Computed values

| Formula | Space group | System | Method | Remark | Atomic volume [Å3/atom] | observed |
|---|---|---|---|---|---|---|
| tetragonal Zn₂PdAgTi₈ | I4/mmm | - | r²SCAN+rVV10 | - | 16.1 | - |
| monoclinic AuAgK₂Rb₂P₂ | Pm | +1.5% biaxial strain parallel to (010) | MACE-MPA-0 (machine-learned potential) | - | 30.6 | - |
| orthorhombic Zn₃CdS₂Se₂ | Pmm2 | - | HSE12s | - | 22.8 | - |
| cubic NiPdScMg | F4̄3m | - | r²SCAN-L | - | 15.9 | - |
| trigonal HgSiS | P3m1 | - | r²SCAN+rVV10 | - | 23.2 | - |
| tetragonal AlAuSiSe₄ | I4̄ | - | HSE06 | - | 24.3 | - |
| monoclinic C₄H₁₂Cl₂PtS₂ | P2₁/c | at a pressure of 1 GPa | rVV10 | - | 10.7 | - |
| CoRuCu10 | Cm | Imm2 order | PET-OMat-S (machine-learned potential) | - | 12.0 | - |
| rhombohedral MoCs₃O₃Br₃ | R3 | - | r2SCAN | - | 30.9 | - |
| tetragonal Sn₄Pt₃RhLa₂ | P4̄m2 | at a pressure of 4 GPa | PBEsol | - | 21.3 | - |
| Sn2Zn5S7 | R3m | - | HSE06 | - | 22.8 | - |
| monoclinic Ga₄PdCo₂Ir | C2/m | R3̄m atomic arrangement | PBEsol | - | 12.9 | - |
| Ru2Pt7 | P-31m | - | HSE06 | - | 14.7 | - |
| Sr2Pt4Ga3Al | P-4m2 | +1% uniaxial strain along [001] | PBEsol | - | 19.2 | - |
| rhombohedral Cu₆S₅Se | R3m | - | r2SCAN | - | 17.7 | - |
| Ta2Ru | C2/m | -2.4% uniaxial strain along [100] | PET-OMat-S (machine-learned potential) | - | 16.7 | - |
| ZrTe | I41md | - | r2SCAN | doubtful | 24.3 | ZrTe (P-6m2): volume 23.68 Å³/atom (diffraction) |
| hexagonal Ga₂CoHf₆ | P6̄2m | - | PBEsol | - | 18.5 | - |
| HfTe | P-6m2 | - | MACE-MPA-0 (machine-learned potential) | - | 23.1 | - |
| monoclinic Al₄GaInSe₆ | Cm | - | HSE06+D3 | - | 26.4 | - |
| hexagonal USi₂ | - | +1% biaxial strain parallel to (101̄0) | PET-OMat-S (machine-learned potential) | - | 18.0 | unstrained USi2 (P6/mmm): volume 20.08 Å³/atom (diffraction) |
| tetragonal Mn₃Nb₂Ta | P4/mmm | - | PBEsol | - | 13.9 | - |
| orthorhombic Zn₂LaGeC | Cmcm | +1.6% biaxial strain parallel to (001) | r2SCAN | - | 17.9 | - |
| CaGeS2O8 | R-3m | - | MACE-MPA-0 (machine-learned potential) | - | 12.8 | - |
| rhombohedral TaCr₃Cu₂S₈ | R3̄m | parallel (FM) spin order | r2SCAN | - | 17.6 | - |
| Cu2I4BrCl | Pm | - | PBEsol+D3 | - | 28.6 | - |
| rhombohedral ZrAl₂PbO₆ | R32 | - | HSE06 | - | 10.4 | - |
| CaF2-type NiSi₂ | - | - | r2SCAN | - | 13.0 | volume 13.17 Å³/atom (diffraction) |
| BiAs7S12 | Pm | - | rVV10 | - | 23.2 | - |
| tetragonal Ag₄NiSc₅ | P4/mmm | - | r2SCAN | - | 19.0 | - |
| tetragonal Al₅Ti₄Pt | P4/m | - | PBEsol | - | 15.5 | - |
| monoclinic SiSe₂ | P2₁/c | - | r2SCAN | - | 26.7 | SiSe2 (Ibam): volume 28.25 Å³/atom (diffraction) |